First-principles data

Q: What does PBE+D3 give for neutral As on the In site (As_In) (site 2 of 3) in In3Al3PAs5 (Pmm2) (24-atom host supercell)?
A: The theoretical widest gap near the Fermi level is 0.346 eV and the theoretical gap between filled and empty levels is 0.346 eV.

In the lab, PbSe (Fm-3m) shows a band gap of 0.27 eV (powder, diffuse reflectance).
Task: estimate the hybrid DFT (HSE06) result for rock-salt PbSe (Fm-3m).
Answer: theoretical widest gap near the Fermi level 0.939 eV and theoretical gap between filled and empty levels 0.939 eV

Task: estimate the DFT (r2SCAN) result for the InGaZnO4 (11-20) surface (R3m) (6.7 Å slab).
Answer: electron affinity 4.4 eV

Q: What does DFT (r2SCAN) give for the PdPb2 (1 0 1) surface (I4/mcm) (4.5 Å slab) (remark: doubtful: it includes the strain energy of another functional's geometry)?
A: The surface energy is 0.5 J/m2.

Task: estimate the MS2 result for neutral Ta on the Nb site (Ta_Nb) in ordered Ta0.75Nb0.25C (P-6m2) (32-atom supercell, elemental reference states) (remark: doubtful: it includes the strain energy of another functional's geometry).
Answer: defect formation energy -0.2 eV

Q: What does PBE0@PBE give for the β-Si3N4 (0001) surface (5.9 Å slab)?
A: The ionization energy is 7.4 eV.

Task: estimate the DFT (PBEsol) result for the (101) surface of Ba3In2O6 (I4/mmm) (4.1 Å film).
Answer: ionization energy 4.5 eV

Q: What does r²SCAN+D3(BJ) give for the ordered Sn0.5Ge0.25Si0.25 (11-20) surface (R3m) (H-capped slab of thickness 8.6 Å)?
A: The ionization energy is 4.7 eV.

Q: What does hybrid DFT (HSE06) give for an ultrathin sheet of Ga6Te4SeS?
A: The theoretical band gap is 2.4 eV.

Q: What does DFT (r2SCAN) give for N at the O position (N_O) (next to 2 Ta) in K2TaSbO6 (P4/mmm) (dopant: N, 16.7%)?
A: The theoretical gap between filled and empty levels is 0.000 eV.

Task: estimate the PBE+D3(BJ) result for an ultrathin sheet of ordered SnPtS3.5Se0.5 (Cm) (thickness 1 layer).
Answer: cleavage energy 0.4 J/m2

Q: What does RPBE+D3 give for AuTl2 (I4/mcm)?
A: The density of states within about 0.4 eV of the Fermi level is 0.425 states/eV per atom.

Q: What does PW91 give for rock-salt TiN?
A: The density of states within about 0.2 eV of the Fermi level is 0.404 states/eV per atom and the mean Fermi velocity is 7.289 10⁵ m/s.

Task: estimate the DFT (r2SCAN) result for NaTiO2 (R3m).
Answer: lattice constant a 2.953 Å and lattice constant c 16.80 Å

Q: What does rVV10 give for Br substituting for Te (site 2 of 3) in Bi2Sb2Se3Te3 (R3m) (1 in 12)?
A: The substitution energy is -0.3 eV.

Task: estimate the DFT (PBEsol) result for the neutral Na vacancy (V_Na) in Na2MgSn (P6_3/mmc) (+1.5% biaxial strain in the (0001) plane, 32-atom supercell).
Answer: mean outward shift of the defect site's first shell of neighbours -0.155 Å and largest shift of a host atom 0.532 Å

Q: What does DFT (r2SCAN) give for a neutral Ag vacancy in Cs2AgAlCl6 (Fm-3m) (40-atom cell)?
A: The theoretical widest gap near the Fermi level is 3.263 eV and the theoretical gap between filled and empty levels is 0.000 eV.

Q: What does optB88-vdW give for the neutral O vacancy (V_O) in Sr2TiNbO6 (Fm-3m) (30-atom host supercell)?
A: The density of states within about 0.4 eV of the Fermi level is 0.301 states/eV per atom.

As measured, Bi2Se3 (Pnma) has a volume of 28.11 Å³/atom (diffraction).
Task: estimate the DFT-LDA result for Bi2Se3 (Pnma).
Answer: volume 26 Å³/atom

Q: What does DFT (PBEsol) give for a neutral Mo-on-Cl antisite in Rb2MoAgCl6 (Fm-3m) (30-atom cell) (remark: doubtful)?
A: The mean outward shift of the defect site's first shell of neighbours is -0.107 Å and the largest shift of a host atom is 0.383 Å.

Task: estimate the optB88-vdW result for ordered MgGe0.5Sn0.5N2 (Pc).
Answer: theoretical band gap 1.6 eV

Task: estimate the GFN1-xTB (tight binding) result for InGa2Al3As2P4 (P1).
Answer: highest zone-centre vibration of the computed cell 395.7 cm⁻¹ and energy of mixing from InGa2Al3P6 and InGa2Al3As6 in the Cm structure -22.08 meV/atom

Task: estimate the EAM (force field) result for Ta2CuPtAl4 (Cmmm) (remark: doubtful: it relaxed to a cell whose proportions differ from the given one's by over 8%).
Answer: volume 16 Å³/atom

Q: What does DFT (PBEsol) give for Ba2Sr2Zr2SnPbO12 (P-4m2)?
A: The mean electron mass is 0.38 m_e.